Computed values

When B2 CaO (at 2 GPa) is calculated with SCAN+rVV10, the volume is 12.0 Å³ per atom. Experimentally, CaO (Fm-3m) at ambient pressure has a volume of 13.92 Å³/atom (298 K, diffraction).